| compound | symmetry | case | functional | result | measured |
|---|---|---|---|---|---|
| CaOBr | - | Cl substituting for Br in a sheet, 1 in 8 | HSE06 | a-axis lattice constant 4.433 angstrom; unit cell dimension b 6.355 angstrom; separation of the outermost nuclei along the surface normal 6.104 angstrom; average bond length at the dopant site (3 nearest neighbors) 2.732 angstrom; areal strain based on area per atom -0.468 % | - |
| BiSeI (bismuth selenoiodide) | Pnma | Te substituting for I, 1 in 8 | r²SCAN | a-axis lattice constant 8.985 angstrom; unit cell dimension b 4.272 angstrom; unit-cell edge length c 10.90 angstrom; average bond length at the dopant site (2 nearest neighbors) 3.130 angstrom; change in average atomic volume -0.466 % | - |
| Rb2AgVSe4 | Fddd | - | r²SCAN | a-axis lattice constant 6.010 angstrom; unit cell dimension b 13.90 angstrom; unit-cell edge length c 24.11 angstrom | a = 5.995, b = 13.7, c = 23.927 Å (on the paper's own axes) |
| CoNi2Cu | R-3m | - | r²SCAN | a-axis lattice constant 2.470 angstrom; unit-cell edge length c 24.49 angstrom; crystal density 9.238 g/cc; average nearest-neighbour interatomic distance 2.462 angstrom; minimum interatomic distance 2.459 angstrom | - |
| HgZn5Se6 | P1 | - | r²SCAN | a-axis lattice constant 4.044 angstrom; unit cell dimension b 6.671 angstrom; unit-cell edge length c 10.77 angstrom | - |
| Hf2Ti2CN3 | P4/mmm | O substituting for C, 1 in 4 | r²SCAN | a-axis lattice constant 4.420 angstrom; unit-cell edge length c 4.421 angstrom; average bond length at the dopant site (6 nearest neighbors) 2.322 angstrom; change in average atomic volume 0.034 % | - |
| ZrF4 (zirconium tetrafluoride) | Ccce | - | HSE06+D3 | a-axis lattice constant 4.981 angstrom; unit cell dimension b 9.998 angstrom; unit-cell edge length c 4.974 angstrom; crystal density 4.484 g/cc; average nearest-neighbour interatomic distance 2.112 angstrom; mean interlayer distance 4.999 angstrom | ZrF4 (monoclinic, C2/c): density = 4.6 g/cm³ (single crystal) |
| InGa4Al3N8 | Cm | Mg substituting for Al (site 3 of 3), 1 in 9 | r²SCAN | a-axis lattice constant 11.80 angstrom; unit cell dimension b 3.197 angstrom; unit-cell edge length c 11.12 angstrom; average bond length at the dopant site (4 nearest neighbors) 2.049 angstrom; change in average atomic volume 0.877 % | - |
| MgCd3S4 | P3m1 | Be substituting for Mg, 1 in 4 | r²SCAN | a-axis lattice constant 4.092 angstrom; unit-cell edge length c 13.35 angstrom; average bond length at the dopant site (4 nearest neighbors) 2.226 angstrom; change in average atomic volume -2.351 % | - |
| Ba2AgCu | R3m | - | r²SCAN | a-axis lattice constant 4.637 angstrom; unit-cell edge length c 25.12 angstrom; crystal density 4.749 g/cc; average nearest-neighbour interatomic distance 3.042 angstrom; minimum interatomic distance 2.677 angstrom | - |
| Y2Au2Sn | P42/mnm | - | r²SCAN | a-axis lattice constant 7.881 angstrom; unit-cell edge length c 7.518 angstrom; crystal density 9.822 g/cc; average nearest-neighbour interatomic distance 2.929 angstrom; minimum interatomic distance 2.830 angstrom | - |
| Ba4N2FBr | R-3m | Ge substituting for N, 1 in 8 | r²SCAN | a-axis lattice constant 4.143 angstrom; unit-cell edge length c 43.75 angstrom; average bond length at the dopant site (6 nearest neighbors) 3.078 angstrom; change in average atomic volume 4.166 % | - |